We ran WC on Co2 Si3 Ti1 Zr2 (space group Cmc2_1, no. 36) (+1% (001) biaxial strain) and found that its average DOS within approximately ±0.4 eV of the Fermi level is 0.795 states/eV per atom.
We ran DFT (LDA) on Nb1 S3 Se5 W3 (space group P3m1, no. 156) (pressure: 1 GPa) and found that its average DOS within approximately ±0.4 eV of the Fermi level is 0.230 states/eV per atom.
When orthorhombic LuNiO3 ([010]–[100] shear strain: +6.75%) is calculated with hybrid DFT (HSE06), the average DOS within approximately ±0.4 eV of the Fermi level is 0.091 states/eV per atom, the electron spin polarization in an energy window around EF is 100 % and the highest spin magnetic moment among all atomic sites is 1.192 Bohr magnetons. Measurements on LuNiO3 (Pnma) find an ordered moment of 1.4 μB (for Ni, the larger of two Ni sites' moments, at 2 K, by neutron diffraction, on a powder).
When ZrW3O8 (space group Cm) is calculated with DFT (PBEsol), the average DOS within approximately ±0.4 eV of the Fermi level is 0.336 states/eV per atom.